{"compound": "Mn3Co3Pt2", "space_group": "P-4m2, No. 115", "system": "-0.5% uniaxial strain along [001]", "method": "DFT-PBE", "density of states within about 0.2 eV of the Fermi level [states/eV per atom]": 1.475, "spin polarisation near the Fermi level [%]": -7.52, "largest spin moment on one atom [μB]": 3.245, "energy relative to the unstrained cell [meV/atom]": 0.110, "uniaxial stress, positive in tension [GPa]": -0.576}
{"compound": "2H-AgNiO2", "space_group": "P6_3/mmc, No. 194", "method": "DFT (LDA)", "density of states within about 0.2 eV of the Fermi level [states/eV per atom]": 0.591, "spin polarisation near the Fermi level [%]": 54.76, "largest spin moment on one atom [μB]": 0.492, "experiment": "AgNiO2 (2H hexagonal, charge-ordered sqrt3 x sqrt3 cell, P6322): ordered moment = 1.522 μB (for Ni, 4 K, neutron powder diffraction)"}
{"compound": "R8 Ge", "space_group": "R-3", "system": "-1.5% biaxial strain in the (11-20) plane", "method": "GFN1-xTB (tight binding)", "density of states within about 0.2 eV of the Fermi level [states/eV per atom]": 0.092, "energy relative to the unstrained cell [meV/atom]": 3.561, "mean in-plane stress, positive in tension [GPa]": -1.716}
{"compound": "RuFe2Ni", "space_group": "P4/mmm, No. 123", "method": "DFT-PBE", "density of states within about 0.2 eV of the Fermi level [states/eV per atom]": 1.697, "spin polarisation near the Fermi level [%]": -24.12, "largest spin moment on one atom [μB]": 2.708}
{"compound": "Cd5SeTe4", "space_group": "I4/mmm", "system": "at 2 GPa", "method": "DFT-r2SCAN", "density of states within about 0.2 eV of the Fermi level [states/eV per atom]": 0.349}
{"compound": "TiYAl2O6", "space_group": "P-3m1", "system": "+2.25% shear strain between [1-100] and [0001]", "method": "WC", "remark": "doubtful: the average over energy may be far from the value at the Fermi level itself, and can even change the other way", "density of states within about 0.2 eV of the Fermi level [states/eV per atom]": 0.281}
{"compound": "SiPdGe", "space_group": "P31m, No. 157", "method": "DFT-PBE", "density of states within about 0.2 eV of the Fermi level [states/eV per atom]": 0.392}
{"compound": "PdSn4", "space_group": "Ccce, No. 68", "system": "on the lattice of AuSn4", "method": "DFT-r2SCAN", "remark": "doubtful", "density of states within about 0.2 eV of the Fermi level [states/eV per atom]": 0.416}
{"compound": "CuPtNiAl3", "space_group": "Amm2, No. 38", "method": "DFT-r2SCAN", "density of states within about 0.2 eV of the Fermi level [states/eV per atom]": 0.202}
{"compound": "Li2Ag3In3", "space_group": "Cm, No. 8", "system": "+3% biaxial strain in the (001) plane", "method": "DFT-PBE", "remark": "doubtful: the k-mesh, or the interpolation on it, may be too coarse", "density of states within about 0.2 eV of the Fermi level [states/eV per atom]": 0.322}
{"compound": "GaSn3", "space_group": "Fm-3m, No. 225", "method": "TPSS", "remark": "doubtful", "density of states within about 0.2 eV of the Fermi level [states/eV per atom]": 0.562, "mean Fermi velocity [10⁵ m/s]": 11.27}
{"compound": "FeNi5", "space_group": "P-3m1, No. 164", "method": "DFT-r2SCAN", "density of states within about 0.2 eV of the Fermi level [states/eV per atom]": 1.171, "spin polarisation near the Fermi level [%]": -75.89, "largest spin moment on one atom [μB]": 3.056}
{"compound": "CaZn2Cu3", "space_group": "Cmmm", "system": "-1.5% uniaxial strain along [100]", "method": "DFT-r2SCAN", "remark": "doubtful: the k-mesh, or the interpolation on it, may be too coarse", "density of states within about 0.2 eV of the Fermi level [states/eV per atom]": 0.445}
{"compound": "double perovskite Ba2MnMoO6", "method": "MS2", "density of states within about 0.2 eV of the Fermi level [states/eV per atom]": 0.418, "spin polarisation near the Fermi level [%]": -100, "largest spin moment on one atom [μB]": 1.177, "experiment": "ordered moment = 3.87 μB (for Mn, 1.5 K, neutron powder diffraction)"}
{"compound": "HfZrSe3Te", "space_group": "P3m1", "system": "+1% biaxial strain in the (0001) plane, other dimensions held", "method": "r²SCAN+rVV10", "density of states within about 0.2 eV of the Fermi level [states/eV per atom]": 0.113}
{"compound": "Ag2InSb", "space_group": "Pmma", "method": "DFT-PBE", "density of states within about 0.2 eV of the Fermi level [states/eV per atom]": 0.384}